DFT results

rev-vdW-DF2 run on h-BN in P63/mmc finished: calculated smallest direct gap = 3.563 eV [measured: BN (hexagonal (h-BN), P63/mmc): smallest direct gap 6.4 eV (film, 300 K, photocurrent spectroscopy)]
DFT (LDA) run on TaLi2SbO6 in R3 finished: calculated smallest direct gap = 3.486 eV
HSEsol run on Zn2PBr in R3m finished: calculated smallest direct gap = 0.701 eV
DFT-PBEsol run on NbTaLi2O6 in R3, -1.5% biaxial strain in the (0001) plane finished: calculated smallest direct gap = 4.122 eV
SCAN run on AlBP2 in P3m1, -2% biaxial strain in the (0001) plane finished: calculated smallest direct gap = 1.437 eV
DFT-HSE06 run on NbCl5 in I4/m finished: calculated smallest direct gap = 2.793 eV [measured: NbCl5 (C2/m): band gap 2.7 eV]
DFT-r2SCAN run on GeSi3O8 in C2, +1.2% biaxial strain in the (001) plane finished: calculated smallest direct gap = 5.515 eV
HSE06@PBE run on ZnCdSeTe in P3m1, on the lattice of MgZnSeTe finished: calculated smallest direct gap = 1.679 eV
HSE06@PBE run on Na2CO3 in C2/m finished: calculated smallest direct gap = 6.043 eV
HSE06@PBE run on Zn2CdO3 in I-4m2, +0.75% biaxial strain in the (001) plane finished: calculated smallest direct gap = 1.742 eV
DFT (LDA) run on ZnMgO2 in P3m1 finished: calculated smallest direct gap = 1.624 eV [measured: ZnMgO2 (alloy, P63mc): band gap 4.5 eV (film)]
RPBE run on RbAu in Pm-3m, +0.75% biaxial strain in the (001) plane finished: calculated smallest direct gap = 2.154 eV